Calculated properties

We ran a hydrogen-like model (on r²SCAN+rVV10's band mass) on interstitial Na in wurtzite ZnTe in P63mc (remark: a hydrogen-like estimate) and found that its E_C − E_D (DD-RSH-CAM) is 0.02 eV and its depth of the deepest CTL from the closest band edge (DD-RSH-CAM functional) is 0.02 eV. When Cr2CdSe4 spinel is calculated with r²SCAN+U, the calculated E_gap is 0.75 eV. In experiments on it, the band gap is 1.16 eV (20 K).